Simulation summary

crystal & space group & case & theory & cell volume per atom [Å3/atom] & measured \\
\hline
Mg2GeSiO6 & R3, rhombohedral & ε_biax = +2% in the (0001) plane & PBEsol & 9.6 & - \\
B19 TiAu & Pmma, orthorhombic & - & PBE & 17.1 & TiAu (Pm-3m): volume 17.23 Å³/atom (diffraction) \\
Pb2TiZrO6 & Fm-3m, cubic & - & r2SCAN & 13.2 & - \\
Ta3Ga & Cmmm & - & LAK & 18.1 & - \\